Compound; Space group; System; Method; Result; measured
MoBr3 (molybdenum tribromide); P-62m, hexagonal; -; r²SCAN+rVV10; computed least direct gap 1.91 eV; -
LiAlO2 (lithium aluminum oxide); P6_3mc, hexagonal; -; DFT (PBE); "density 3.27 g/cm³; energy above competing phases 57 meV/atom; cohesive energy 5.49 eV/atom"; LiAlO2 (γ, P41212): density 2.615 g/cm³
Li3MnFe2F12 (lithium manganese iron fluoride); I4_1md, tetragonal; -; r²SCAN+U; "largest atomic moment 4.03 μB; magnetisation 0.00 T; lead of parallel spins over the best other order -39 meV per magnetic atom"; -
Cs3CrF5 (cesium chromium fluoride); P4/mmm, tetragonal; -; r²SCAN+U; computed least direct gap 1.45 eV; -
Cs3Au3Sb2 (cesium gold antimonide); R-3m, rhombohedral; -; r²SCAN+rVV10; "energy given off on taking up O2 5.32 eV per molecule; mass that the first step takes up as O2 1.9 %"; -
LiSrAlSb2 (lithium strontium aluminum antimonide); P3m1, trigonal; -; r²SCAN+rVV10; computed band gap 0.27 eV; -
NaLa2TaO6 (sodium lanthanum tantalum oxide); P2_1/c, monoclinic; -; hybrid DFT (HSE06); computed least direct gap 5.85 eV; -
U3TiSb5 (uranium titanium antimonide); P6_3/mcm, hexagonal; -; DFT (PBEsol); "density 10.80 g/cm³; states at Fermi level 2.13 per eV per atom"; -
Fe6O7F; Cm; -; r²SCAN+U; magnetic moment 0.64 μB per atom; -
NaI (sodium iodide); P6_3mc, hexagonal; -; DFT (PBE); magnetic moment 0.00 μB per atom; -
Cs2LaBiS4 (cesium lanthanum bismuth sulfide); R-3m, rhombohedral; -; hybrid DFT (HSE06); computed band gap 1.87 eV; -
USb (uranium antimonide); R-3m, rhombohedral; -; DFT (PBE); "largest atomic moment 2.37 μB; magnetisation 0.00 T; size of the spin polarisation at Fermi level 0.0 %; lead of parallel spins over the best other order -7 meV per magnetic atom"; USb (rock-salt, Fm-3m): ordered moment 2.82 μB (for U, neutron scattering)
Bi2Th3O7Se2; P4/nmm, tetragonal; -; a Pourbaix diagram (r²SCAN+rVV10, with tabulated energies of ions and oxides); "largest share of its atoms other than O and H that dissolve or leave as gas at pH 7 from −0.7 to 0.7 V 29 %; volume of the solids with oxygen that it turns into where it is least stable at pH 7 from −0.7 to 0.7 V, over its own 0.5; largest driving force to decompose in water at pH 7 from −0.7 to 0.7 V 0.35 eV per atom"; -
ZnNiGa2S4; I-4; -; hybrid DFT (HSE06); computed band gap 0.86 eV; -
Sc2Hf5O13 (scandium hafnium oxide); P1, triclinic; compare: mixture; PBE against the same mixture; energy in PBE above the mixture of its competing phases 35 meV per atom; -
Ca2YF7; Immm; -; DFT (r2SCAN); "shear modulus 48 GPa; Young's modulus 124 GPa"; -
Na4SnS4; P-421c; -; r²SCANh; magnetic moment 0.00 μB per atom; -
CuPdF4 (copper palladium fluoride); Cc, monoclinic; -; r²SCANh; computed band gap 2.20 eV; -
NpRh3 intermetallic; Pm-3m, cubic; -; DFT (PBE); volume 16.2 Å³ per atom; volume 16.41 Å³/atom (diffraction)
KCN (potassium cyanide); Imm2, orthorhombic; -; r²SCAN+rVV10; volume 22.0 Å³ per atom; -
RbTaO3 (rubidium tantalate); Amm2, orthorhombic; -; r²SCANh; volume 13.2 Å³ per atom; RbTaO3 (C2/m): volume 16.53 Å³/atom (diffraction)
CeAlSi2 (cerium aluminum silicide); P-3m1, trigonal; -; DFT (PBEsol); "log10 of the Kondo temperature in K 2.0; share of the time for which Ce's 4f shell is empty, in the Kondo model 4 %; mean strength of the 4f shell's mixing over the 3 eV below the Fermi level 86 meV"; -
BaTiS3 (barium titanium sulfide); P6_3mc, hexagonal; -; DFT (r2SCAN); magnetic moment 0.00 μB per atom; -
Ca5Mg4In; P4/mmm; -; DFT (r2SCAN); magnetic moment 0.00 μB per atom; -
RbWMoBr7 (rubidium tungsten molybdenum bromide); P1, triclinic; -; r²SCAN+rVV10; magnetic moment 0.00 μB per atom; -
orthorhombic-I ZrO2; Pbca; -; hybrid DFT (HSE06); computed least direct gap 5.52 eV; ZrO2 (monoclinic, P21/c): smallest direct gap 5.3 eV (electron energy loss spectroscopy)
LiMgPtP (lithium magnesium platinum phosphide); P6_3mc, hexagonal; -; DFT (PBE); "density 6.86 g/cm³; energy above competing phases 138 meV/atom; cohesive energy 3.68 eV/atom; states at Fermi level 0.11 per eV per atom"; -
half-Heusler TiIrSb; -; -; derived from r²SCAN and from the RPA on formation and cohesion (on PBE's orbitals); correction by the RPA to the formation energy 0.09 eV per atom; -
RbSbS2; C2/c; -; DFT (PBE); magnetic moment 0.00 μB per atom; -
La2AlSi2 (lanthanum aluminum silicide); Immm, orthorhombic; -; DFT (r2SCAN); magnetic moment 0.00 μB per atom; -
PtGaAl; P4/nmm; -; DFT (r2SCAN); computed band gap 0.00 eV; -
Ba2GeSe4; P2_1/m, monoclinic; -; r²SCAN+rVV10; bulk modulus 31 GPa; -